DFT results

With PBEsol, we obtain for NbAl2 in P6_222 a DOS near E_F (about ±0.2 eV) of 0.800 states/eV per atom.
Calculations on PbCr2GeO6 in P4mm with LDA yield a DOS near E_F (about ±0.2 eV) of 0.412 states/eV per atom, a spin polarisation of the electronic states near the Fermi level of 99.42 % and a largest local magnetic moment (spin contribution) of 1.586 μ_B.
When TiAl3 (D0_22, I4/mmm) is measured, the Young's modulus is 215.7 GPa. When TiAl3 (tI8, I4/mmm) is measured, the shear modulus is 93 GPa (polycrystal, average of single-crystal constants). When TiAl3 (I4/mmm) is measured, the Poisson's ratio is 0.16 (single crystal). With PBE, we obtain for TiAl3 (titanium trialuminide) in Pmm2 a DOS near E_F (about ±0.2 eV) of 0.665 states/eV per atom, a VRH shear modulus G of 62.87 GPa, a Young's modulus (Voigt–Reuss–Hill average) of 155.2 GPa, an E − E(I4/mmm) of 159.1 meV/atom, a Poisson's ratio ν_H in the Hill approximation of 0.234 and a longitudinal sound speed in the polycrystalline material of 7.418 km/s.
With PBEsol, we obtain for cesium-I (+3% equibiaxial strain in (111)) a DOS near E_F (about ±0.2 eV) of 1.257 states/eV per atom, an average band velocity magnitude at E_F of 5.449 10⁵ m/s and a mean in-plane stress (negative in compression) of 0.092 GPa.